First-principles data

Task: estimate the PBEsol result for the copper gallium aluminum sulfide Cu2GaAlS4 [I-42m, No. 121].
Answer: calculated band gap E_g 0.89 eV

Task: estimate the LDA result for the tantalum vanadium selenide Ta3V3Se4 [Amm2, No. 38] (remark: doubtful: it includes the strain energy of another functional's geometry).
Answer: energy of mixing ΔE_mix (reference states: Ta3Se2 and V3Se2, both in space group I4/mmm) 29.79 meV atom⁻¹

Q: What does r²SCAN give for YCuSSe [Cmm2, No. 35]?
A: The harmonic average of the effective mass of holes over crystal directions is 1.010 m₀.

Q: What does MS0 give for Hf2Ge [I4/mcm] (+1.5% uniaxial strain along [100])?
A: The volume per atom is 18.9 Å3/atom.

Q: What does r²SCAN give for B19 TiPd [Pmma, No. 51] (-1.2% biaxial strain in the (100) plane) (remark: without LO-TO splitting)?
A: The highest optical phonon frequency at Γ is 247 cm-1.

Q: What does HISS+SOC give for the barium bismuth oxide Ba5Bi2O2 [P4/mmm, No. 123]?
A: The calculated band gap E_g is 0.26 eV.

Task: estimate the PET-MAD-S 1.6+D3(BJ) (machine-learned potential) result for TaP [I41md] (-1.6% uniaxial strain along [110]).
Answer: lowest optical phonon frequency at Γ (imaginary shown as negative) 134.1 cm-1

Q: What does PBEsol give for the magnesium cadmium germanide MgCd3Ge8 [R-3m, No. 166]?
A: The volume per atom is 21.7 Å3/atom.

Task: estimate the HSE06 result for SnTaS3Se [P3m1] (remark: doubtful: it includes the strain energy of another functional's geometry).
Answer: formation energy from the elements -0.69 eV/atom

Q: What does PBEsol+D3(BJ) give for Sr2P2O2S3 [C2/m, No. 12]?
A: The calculated lowest direct bandgap is 1.180 eV.

Task: estimate the vdW-DF-cx result for Cu2ZnI4 [I-42m].
Answer: volume per atom 31.3 Å3/atom

Q: What does HSE06 give for the Ta-Ag-Al compound Ta2AgAl [I4/mmm, No. 139]?
A: The bulk modulus B_0 is 169 GPa.

Task: estimate the r²SCAN result for ScInAl2N4 [R-3m] (at 5 GPa) (remark: without LO-TO splitting).
Answer: highest optical phonon frequency at Γ 761 cm-1

Measurements on MgLa2SnO6 (P21/c) find a highest zone-centre phonon of 668.6 cm⁻¹ (powder, Raman).
Task: estimate the r²SCAN+D3(BJ) result for the magnesium lanthanum tin oxide MgLa2SnO6 [R-3, No. 148] (remark: without LO-TO splitting).
Answer: highest optical phonon frequency at Γ 693 cm-1

Task: estimate the PBEsol result for the calcium silver nitride CaAgN [P4_2/mmc, No. 131].
Answer: bulk modulus B_0 87 GPa

Q: What does HSE06 give for the Lu-Cu-Sn compound LuCuSn [P6_3/mmc, No. 194]?
A: The D(E) averaged from about 0.2 eV below to about 0.2 eV above E_F is 0.229 states/eV per atom.